Calculated properties

- Ru5Pt4 (space group I4/mmm), +1% uniaxial strain along [110]: DFT-r2SCAN cell volume per atom 14.3 Å3/atom
- Ta4HfC3N (space group No. 8), uniaxial strain ε = +0.5% along [100]: LDA (VWN) density of states within about 0.2 eV of the Fermi energy 0.437 states/eV per atom
- Hf2PtNiGe2 (space group R3m): DFT (LDA) average electron effective mass 0.71 mₑ
- Pt3Fe (space group No. 123): DFT-PBEsol (remark: not the ground state) cell volume per atom 14.2 Å3/atom; vs expt.: Pt3Fe (Pm-3m): volume 14.42 Å³/atom (diffraction)